Ti_Sn× in MgTi2Sn (P4/mmm) (32-atom cell) was studied in hybrid DFT (HSE06), where its mean density of states in a window of roughly ±0.4 eV centred on EF equals 0.721 states/eV per atom. an Ir2Co4Pt(100) slab (Imm2) (3.9 Å film) was studied in DFT (PBEsol), where its net spin moment equals 1.15 μB/atom. Within DFT (r2SCAN), Ag4SbAs3Se4 (Pm) is found to have a mean Sb–neighbor distance (4 nearest neighbors) of 2.679 Å and a mean As–neighbor distance (4 nearest neighbors) of 2.557 Å. Within vdW-DF3-opt1, PdPtOCl2 (C2/c) is found to have a calculated band-gap energy of 0.69 eV. Within DFT (r2SCAN), Cu_Fe (site 2 of 3) in Fe3Co (C2/m) (1 in 24) is found to have an energy of substitution of 0.88 eV. Within DFT (r2SCAN), GaAl5PAs5 (R3) is found to have an a-axis length of 6.890 Å and a c-axis length of 19.64 Å. a ZrPd7As2(100) slab (I4/mmm) (8.1 Å film) was studied in vdW-DF2 (remark: doubtful: it includes the strain energy of another functional's geometry), where its surface formation energy equals 0.89 J/m2. Within DFT (r2SCAN), HfV4W4 (Imm2) is found to have a volume of 15.3 Å3/atom. A (001) slab of Hf2Zn3 (about 8 Å thick) was studied in DFT (r2SCAN), where its mean density of states in a window of roughly ±0.2 eV centred on EF equals 0.960 states/eV per atom. Within r²SCAN+D3(BJ), Li_i× in TiP2S6 (R3) (36-atom cell, from the pure elements) is found to have a formation enthalpy of -2.35 eV. a TiPtCuAl(110) slab (F-43m) (4.3 Å film) was studied in PBEsol+DMFT, where its largest screened d-shell local moment in the paramagnetic phase equals 0.373 μ_B, its maximum instantaneous local moment of a d shell equals 1.654 μ_B and its mass enhancement factor equals 1.256. a Co4Pt3Ni(010) slab (Immm) (7.5 Å film) was studied in hybrid DFT (HSE06) (remark: doubtful: it includes the strain energy of another functional's geometry), where its surface formation energy equals 1.66 J/m2. Within rev-vdW-DF2, the (100) surface of SnSe3 (P21/m) (11.2 Å film) is found to have an ionization energy of 4.86 eV. Within DFT (PBEsol), an ordered Mg0.4Cd0.6S0.2Se0.8(11-20) slab (R3m) (6.3 Å film) is found to have an EA of 3.86 eV. Within hybrid DFT (HSE06), V_Cd× (site 1 of 4) in ordered CdSe0.25Te0.75 (Pc) (32-atom cell) (remark: doubtful: the moment doesn't fit the electron count, so bands are partly filled on this k-mesh) is found to have a calculated max. energy gap near EF of 1.440 eV, a calculated highest occupied to lowest unoccupied eigenvalue gap of 0.000 eV, a M_tot per cell of 0.750 μ_B and a maximum atom-resolved spin moment of 0.130 μ_B. Within hybrid DFT (HSE06), Cd_Ag in silver aluminum diselenide (P-4m2) (1 in 8) is found to have a calculated max. energy gap near EF of 1.564 eV and a calculated highest occupied to lowest unoccupied eigenvalue gap of 0.000 eV. In experiments on undoped AgAlSe2 (I-42d), the band gap is 2.55 eV. Within DFT (r2SCAN), a neutral H interstitial in SrMg3Ag2 (P6/mmm) (36-atom cell) is found to have a maximum displacement of a host atom from its unrelaxed position of 0.110 Å. Within r²SCAN+SOC, a WSi2C3(010) slab (Imm2) (19.1 Å film) is found to have a mean density of states in a window of roughly ±0.2 eV centred on EF of 0.266 states/eV per atom. Sc2V2As3PO16 (Cm) was studied in DFT (PBEsol) (remark: doubtful: the gap is so narrow that the bands may be crossed or inverted), where its calculated band-gap energy equals 0.05 eV. Within hybrid DFT (HSE06), a (11-20) slab of FePt2Au (about 8 Å thick, with Cu for the outermost Au) is found to have a work function φ of 4.63 eV. NiAuAgIn2 (P3m1) was studied in hybrid DFT (HSE06), where its mean density of states in a window of roughly ±0.2 eV centred on EF equals 0.369 states/eV per atom. AgSbSeS2 (Cm) was studied in PET-OMat-S (machine-learned potential), where its formation energy per atom equals -0.11 eV per atom. Within DFT (PBEsol), Pt_Cu in AuCu2InSn4 (P-3m1) (1 in 8) is found to have a mean density of states in a window of roughly ±0.4 eV centred on EF of 0.420 states/eV per atom. Within DFT (r2SCAN), Eu2Ir3Pt (R-3m) is found to have a formation energy per atom of -0.74 eV per atom.